How well do first-principles methods describe Cu5O2(PO4)2 (P-1)?

Volume. Calculations give 11.07 Å³/atom with r²SCAN+U, 11.8 Å³/atom with HSE06 hybrid DFT, 10.79 Å³/atom with r²SCAN+U+rVV10 and 11.4 Å³/atom with r2SCAN meta-GGA. Measurements give 11.35 Å³/atom (diffraction).